Sr₃SnHf₂O₉ in P4/mmm, at 1.5 GPa
functional: CHGNet 0.3.0 (machine-learned potential)
volume: 14.0 Å³/atom

Kr in Fm-3m, at 2 GPa
functional: r2SCAN+D3(BJ)
volume: 35.8 Å³/atom

ordered HgS₀.₈Te₀.₂ in I4̄
functional: WC
remark: doubtful: it includes the strain energy of another functional's geometry
energy of formation: -0.14 eV/atom

KReF₆ in R3̄m
functional: DFT-PBEsol
net moment: 0.25 μB/atom

UPd₂Al₃ in P6/mmm
functional: DFT-r2SCAN
remark: not the ground state
density of states within about 0.2 eV of the Fermi level: 0.571 states/eV per atom
spin polarisation near the Fermi level: 36.00 %
largest spin moment on one atom: 2.458 μB
experiment: ordered moment = 0.85 μB (hexagonal, for U)

Cu₅Al₆ in Immm
functional: DFT-HSE06
density of states within about 0.4 eV of the Fermi level: 0.230 states/eV per atom

MnGa₄ in Im3̄m, under biaxial strain of -1% in the (110) plane
functional: DFT-HSE06
remark: not the ground state
net moment: 0.17 μB/atom

B7N4P3 in I-4m2, +3% uniaxial strain along [100]
functional: PET-MAD-S 1.6 (machine-learned potential)
volume: 8.3 Å³/atom